crystal, space group, method, remark, formation energy from the elements [eV atom⁻¹], measured
B2 YAu, Pm-3m, PET-OMAD-S (machine-learned potential), -, -0.86, -
Ti2CuAl, I4/mmm, r2SCAN+SOC, doubtful: it includes the strain energy of another functional's geometry, -0.26, -
L12 ScPd3, Pm-3m, DFT-PBE, -, -0.87, -
MoRu2Al, Fm-3m, DFT (LDA), -, -0.29, -
A15 Mo3Si, Pm-3n, DFT (LDA), -, -0.37, "formation enthalpy -116.3 kJ/mol (cubic, 298 K)"
tetragonal WTiC2, P-4m2, DFT-PBEsol, -, 0.08, -
B19 MoIr, Pmma, DFT-r2SCAN, -, -0.34, -
cubic AuIn2, Fm-3m, DFT-r2SCAN, -, -0.31, "formation enthalpy -18 kcal/mol, or -0.26 eV/atom (298.15 K)"
trigonal AlTaCN, P3m1, DFT-PBEsol, -, -0.50, -
orthorhombic Mo2IrCu, Pmm2, RPBE, doubtful: it includes the strain energy of another functional's geometry, -0.03, -
HfTi2CN2, P-3m1, PET-OMat-S (machine-learned potential), -, -1.52, -
SrCP2, R-3m, DFT-r2SCAN, -, -0.20, -
Ti2NbCN2, I4mm, PET-OMat-S (machine-learned potential), -, -1.25, -
CsCl-type RhMg, Pm-3m, DFT-PBEsol, -, -0.38, -
rhombohedral K4ZnP2, R-3m, DFT-PBE, -, -0.42, -
rocksalt LaS, Fm-3m, PET-OMAD-S (machine-learned potential), -, -2.07, "formation enthalpy -455 kJ/mol (298 K, thermochemical tables)"